DFT results

With r2SCAN+rVV10, we obtain for RaThBi2 (space group R-3m) a basal-plane hole effective mass of 0.34 m0 and a m_h* (∥ c) of 0.74 m0.
With r2SCAN+U+rVV10, we obtain for Mn3Sn5Br16 (space group Cm) a Mn 3d electron count per atom (filled states) of 5.2, a barycentre of the filled part of the Mn 3d band referenced to the valence band edge E_v of -3.82 eV, a Sn 5s electron count per atom (filled states) of 2.0, a barycentre of the filled part of the Sn 5s band referenced to the valence band edge E_v of -5.02 eV, a Sn 5p electron count per atom (filled states) of 1.5 and a Br 4p electron count per atom (filled states) of 5.4.
With DFT (r2SCAN), we obtain for trigonal O2Sn3Sr9 (space group P-3m1, no. 164) a convex hull distance ΔE_hull of 49 meV per atom, a cohesive energy of 3.58 eV atom⁻¹, a D_calc of 4.57 g cm⁻³ and an energy of formation including the spin-orbit interaction of -1.325 eV atom⁻¹.
Calculations on orthorhombic FeO3Sr (space group C2221, no. 20) with r2SCAN+U yield a total magnetic moment per atom of 0.0 μB/atom. Experiment gives FeO3Sr (Pm-3m) a saturation moment per atom of 0.7 μB (in a saturating field, 4 K, pulsed-field magnetization along [111]).